Compound & Symmetry & Case & Functional & Remark & Result & expt. \\
\hline
(010) ordered Al$_{0.25}$Ga$_{0.75}$N surface & Cm, monoclinic & 6.4 Å thick film & HSE06@PBE & - & calculated minimum direct band gap 3.177 eV & Al0.25Ga0.75N (alloy, P63mc): band gap 3.95 eV (film, 106 nm, 300 K, spectroscopic ellipsometry) \\
(100) Bi$_2$OSe$_2$ surface & P4/nmm, tetragonal & 4.0 Å thick film & GGA-PBE & doubtful: it includes the strain energy of another functional's geometry & surface energy γ 0.21 J/m2 & - \\